LaBi₂FeO₆ [#146], Cd_Bi defect (6-fold site), site fraction 1/6 by GGA-PBEsol -> calculated largest eigenvalue gap in the neighborhood of the Fermi level 0.486 eV, calculated gap between the highest occupied and lowest unoccupied levels 0.000 eV
YbMg2Bi2 [P-3m1], neutral Mg vacancy, under -1.2% of biaxial strain in the (0001) plane, 30-atom cell by HSE06+D3(BJ) (remark: 4f levels left out) -> calculated largest eigenvalue gap in the neighborhood of the Fermi level 0.807 eV, calculated gap between the highest occupied and lowest unoccupied levels 0.000 eV; vs expt.: undoped YbMg2Bi2 (P-3m1): band gap = 0.3 eV (powder, thermal gap from Arrhenius fit of intrinsic resistivity)
Pb2CdI6 [P3m1] by rev-vdW-DF2 -> calculated largest eigenvalue gap in the neighborhood of the Fermi level 1.867 eV, calculated gap between the highest occupied and lowest unoccupied levels 1.867 eV
KY₂CuS₄ [#63], Pd_Cu defect, site fraction 1/4 by GGA-PBE -> calculated largest eigenvalue gap in the neighborhood of the Fermi level 0.793 eV, calculated gap between the highest occupied and lowest unoccupied levels 0.000 eV
Ge3Si3N8 [Cc] by HSE -> calculated largest eigenvalue gap in the neighborhood of the Fermi level 4.643 eV, calculated gap between the highest occupied and lowest unoccupied levels 4.643 eV
MgTe [#216], Sb_Mg defect, Sb doping level: 3.7% by HSE06+D3(BJ) -> calculated largest eigenvalue gap in the neighborhood of the Fermi level 1.221 eV, calculated gap between the highest occupied and lowest unoccupied levels 0.465 eV, total spin moment per cell 1 Bohr magnetons, largest on-site spin moment 0.258 Bohr magnetons; vs expt.: undoped MgTe (zincblende, F-43m): band gap = 3.4 eV (direct, low temperature)
La2O3 [C2/m], under -4.5% of biaxial strain in the (11-20) plane by PBEsol0 -> calculated largest eigenvalue gap in the neighborhood of the Fermi level 5.679 eV, calculated gap between the highest occupied and lowest unoccupied levels 5.679 eV; vs expt.: unstrained La2O3 (P-3m1): band gap = 5.5 eV (optical edge)
Al₄TeSeS₂ [#156], Zn_Al defect (site 4 of 4), Zn doping level: 25% by PBE+D3(BJ) -> calculated largest eigenvalue gap in the neighborhood of the Fermi level 0.223 eV, calculated gap between the highest occupied and lowest unoccupied levels 0.000 eV
GaAl4N5 [R3m], O substituting for N (site 2 of 5), 20% O by GGA-PBE -> calculated largest eigenvalue gap in the neighborhood of the Fermi level 1.439 eV, calculated gap between the highest occupied and lowest unoccupied levels 0.000 eV
cubic SrTiO3 [Pm-3m], Ba substituting for Sr, 1 in 8 by HSE -> calculated largest eigenvalue gap in the neighborhood of the Fermi level 3.281 eV, calculated gap between the highest occupied and lowest unoccupied levels 3.281 eV; vs expt.: undoped SrTiO3 (Pm-3m): band gap = 3.2 eV (bulk)
Cd₄ZnS₃Se₂ [#8], As_S defect (site 1 of 3), site fraction 1/9 by WC (remark: doubtful: the moment doesn't fit the electron count, so bands are partly filled on this k-mesh) -> calculated largest eigenvalue gap in the neighborhood of the Fermi level 0.336 eV, calculated gap between the highest occupied and lowest unoccupied levels 0.000 eV
ordered CdS₀.₅Se₀.₅ [#156] by HSE06@PBE -> calculated largest eigenvalue gap in the neighborhood of the Fermi level 1.498 eV, calculated gap between the highest occupied and lowest unoccupied levels 1.498 eV
scheelite-type HfGeO₄, Ge_Hf⁰ defect, 24-atom supercell by PBE0@PBE -> calculated largest eigenvalue gap in the neighborhood of the Fermi level 4.065 eV, calculated gap between the highest occupied and lowest unoccupied levels 4.065 eV
wurtzite SnC by PBE+D3(BJ) -> calculated largest eigenvalue gap in the neighborhood of the Fermi level 0.966 eV, calculated gap between the highest occupied and lowest unoccupied levels 0.966 eV
Li2ClBr [R-3m], neutral Cl-on-Br antisite, 28-atom cell by HSE06+D3(BJ) -> calculated largest eigenvalue gap in the neighborhood of the Fermi level 6.379 eV, calculated gap between the highest occupied and lowest unoccupied levels 6.379 eV
Ga₄Al₄P₅As₃ [#8], Sn_P defect (site 2 of 5), site fraction 1/10 by LDA (remark: doubtful: the moment doesn't fit the electron count, so bands are partly filled on this k-mesh) -> calculated largest eigenvalue gap in the neighborhood of the Fermi level 0.388 eV, calculated gap between the highest occupied and lowest unoccupied levels 0.000 eV
YOI, F_O defect in a sheet, site fraction 1/8 by GGA-PBE -> calculated largest eigenvalue gap in the neighborhood of the Fermi level 3.674 eV, calculated gap between the highest occupied and lowest unoccupied levels 0.000 eV
ordered Mo₀.₇₅W₀.₂₅S₂ [#44], V_S⁰ defect (site 2 of 4), 24-atom supercell by r²SCAN+D3(BJ) -> calculated largest eigenvalue gap in the neighborhood of the Fermi level 0.248 eV, calculated gap between the highest occupied and lowest unoccupied levels 0.248 eV
PbSi₄C₅ [#160], N_C defect (site 3 of 5), site fraction 1/15 by HSE -> calculated largest eigenvalue gap in the neighborhood of the Fermi level 0.626 eV, calculated gap between the highest occupied and lowest unoccupied levels 0.300 eV, largest on-site spin moment 0.144 Bohr magnetons
MgSeO₄ [#63] by HSE03 -> calculated largest eigenvalue gap in the neighborhood of the Fermi level 4.709 eV, calculated gap between the highest occupied and lowest unoccupied levels 4.709 eV
Zn2SSe [P63mc], Ga substituting for Zn (next to 1 S and 3 Se), 1 in 16 by r²SCAN (remark: doubtful: the moment doesn't fit the electron count, so bands are partly filled on this k-mesh) -> calculated largest eigenvalue gap in the neighborhood of the Fermi level 1.584 eV, calculated gap between the highest occupied and lowest unoccupied levels 0.000 eV
P, Si_P defect in a sheet, site fraction 1/32 by HSE -> calculated largest eigenvalue gap in the neighborhood of the Fermi level 1.569 eV, calculated gap between the highest occupied and lowest unoccupied levels 1.569 eV, total spin moment per cell 1 Bohr magnetons, largest on-site spin moment 0.218 Bohr magnetons
tetragonal WO₃ [#129], Oᵢ⁰ defect, 32-atom supercell by GGA-PBEsol -> calculated largest eigenvalue gap in the neighborhood of the Fermi level 0.339 eV, calculated gap between the highest occupied and lowest unoccupied levels 0.032 eV; vs expt.: undoped WO3 (phase not stated): band gap = 2.8 eV (indirect, approximate)
Mo₄Se₄TeS₃ [#8], Se_S⁰ defect (site 3 of 3), 24-atom supercell by PBE0@PBE -> calculated largest eigenvalue gap in the neighborhood of the Fermi level 1.699 eV, calculated gap between the highest occupied and lowest unoccupied levels 1.699 eV
ordered WS₁.₅Se₀.₅ [#25], Cr_W defect (site 3 of 4), site fraction 1/8 by GFN1-xTB (tight binding) (remark: doubtful: it relaxed to a cell whose proportions differ from the given one's by over 8%) -> calculated largest eigenvalue gap in the neighborhood of the Fermi level 0.619 eV, calculated gap between the highest occupied and lowest unoccupied levels 0.619 eV
ordered Mg₀.₅Zn₀.₅O [#8], (10-10) biaxial strain, ε_∥ = -2% by PBE0 -> calculated largest eigenvalue gap in the neighborhood of the Fermi level 4.097 eV, calculated gap between the highest occupied and lowest unoccupied levels 4.097 eV; vs expt.: Mg0.5Zn0.5O (alloy): band gap = 4.5 eV (film, metastable solid solution)
In4Se3S [P3m1], Al substituting for In (site 4 of 4), 1 in 16 by PBE+D3(BJ) -> calculated largest eigenvalue gap in the neighborhood of the Fermi level 0.446 eV, calculated gap between the highest occupied and lowest unoccupied levels 0.446 eV
MgZn₂Te₃ [#44], Bi_Zn defect, site fraction 1/10 by HSE (remark: doubtful) -> calculated largest eigenvalue gap in the neighborhood of the Fermi level 1.221 eV
Sb₂SeTe₂ [#160] by HSE06@PBE -> calculated largest eigenvalue gap in the neighborhood of the Fermi level 0.450 eV, calculated gap between the highest occupied and lowest unoccupied levels 0.450 eV; vs expt.: Sb2SeTe2 (alloy, R-3m): band gap = 0.24 eV (300 K, infrared transmission)
GaB₅As₆ [#8], V_B⁰ defect (site 3 of 5), 36-atom supercell by GGA-PBE -> calculated largest eigenvalue gap in the neighborhood of the Fermi level 0.342 eV, calculated gap between the highest occupied and lowest unoccupied levels 0.000 eV
HfSSe, sheet by GGA-PBE -> calculated largest eigenvalue gap in the neighborhood of the Fermi level 0.774 eV, calculated gap between the highest occupied and lowest unoccupied levels 0.774 eV
MgZnRh₄O₈ [#216], Mg_Rh⁰ defect, 28-atom supercell by PBEsol+U -> calculated largest eigenvalue gap in the neighborhood of the Fermi level 0.738 eV, calculated gap between the highest occupied and lowest unoccupied levels 0.000 eV